Computed values

crystal  symmetry  system  experimental value  theory  remark  vacuum work function [eV]
MnP-type NiSi (001)  -  5.5 Å film  NiSi (Pnma): work function = 4.82 eV  DFT-r2SCAN  -  4.32
C14 Laves phase CaLi2  P63/mmc  (10-10) surface, 5.3 Å film  -  vdW-DF-cx  -  1.90
cubic YAuPb (110)  F-43m  7.1 Å film  -  DFT-PBE  -  4.04
cubic Ru (001)  Fm-3m  7.5 Å film  Ru (P63/mmc): work function = 5.52 eV ((001) face, macroscopic work function)  DFT-r2SCAN  -  4.94
hcp Al (10-10)  P6_3/mmc  14.8 Å film  Al (fcc, Fm-3m): work function = 4.2 eV (photoelectric)  PW91  -  4.46
body-centered cubic K (001)  -  10.4 Å film  K (Im-3m): work function = 2.2 eV (value at 0 K)  DFT-r2SCAN  -  2.24
BaMn2P2  -  (101) film, about 7 Å thick, with As for the outermost P  -  DFT-PBEsol  -  4.09
graphite (C)  P6_3/mmc  2D form, 2 layers  C (graphene, P63/mmc): work function = 4.34 eV (monolayer, film)  DFT-PBEsol  doubtful  4.37
B2CTe  R3m  sheet, 2 layers  -  rVV10  doubtful  4.37
face-centered cubic Cs (110)  -  16.1 Å film  Cs (bcc, Im-3m): work function = 2.18 eV (single crystal, (110) face)  PBE+D3(BJ)  -  1.98
tetragonal RuNiGaAl (110)  P4mm  8.4 Å film  -  DFT-PBEsol  -  4.87
CuAl2-type Ta2Ni (101)  -  7.5 Å film  -  DFT-PBE  -  3.78
orthorhombic CoNiGe2 (010)  Pmc2_1  5.9 Å film  -  DFT-r2SCAN  -  4.36
tetragonal TaVC2 (110)  P4/mmm  4.3 Å film  -  DFT-PBEsol  -  3.67
PbS  -  (001) thin film, about 15 Å thick, with Cd for the outermost Pb  -  DFT-PBE  -  4.80
trigonal NiAgIn3 (11-20)  P3m1  7.0 Å film  -  DFT (LDA)  -  4.47
tetragonal Ca2CuO2Cl2 (100)  I4/mmm  7.7 Å film  -  DFT-PBE  -  5.03
beta-FeB (001)  -  8.0 Å film  FeB (Pnma): work function = 3.6 eV  DFT-PBEsol  -  4.65
ordered HfSTe0.5Se0.5  -  2D form  -  DFT-PBEsol  doubtful  4.92
cubic V2HfSi (110)  Fm-3m  8.6 Å film  -  DFT-PBEsol  doubtful  3.34
orthorhombic PdSi (100)  -  11.1 Å film  -  DFT-PBE  -  4.84
trigonal Au3Mg2 (0001)  P-3m1  5.6 Å film  -  DFT-PBEsol  -  3.86
rhombohedral SrAgCuSi (11-20)  R3m  4.2 Å film  -  DFT-PBEsol  -  3.20
Mn3Fe4  R-3m  (0001) surface, 11.2 Å film  -  optB86b-vdW  doubtful  4.26
monoclinic Co2Cu (001)  P2/m  6.2 Å film  -  DFT-PBE  -  4.84
NiGe  -  (100) film, about 8 Å thick  -  rVV10  -  4.77
VO2(R)  -  (100) surface plane, 9.1 Å film  VO2 (P21/c): work function = 4.81 eV  DFT-PBEsol  -  5.71
hexagonal FeCo2 (11-20)  P-6m2  7.3 Å film  -  DFT-r2SCAN  -  4.26
trigonal TiMoN2 (10-10)  P-3m1  9.8 Å film  -  AM05  -  4.20
Ca2PtZn  Amm2  (010) surface, 4.2 Å film  -  DFT-PBE  -  2.73
AuCu3  -  (111) film, about 11 Å thick  -  PW91  -  4.92
monoclinic PdNi3GeSi (010)  P2_1/m  7.5 Å film  -  DFT (LDA)  -  4.92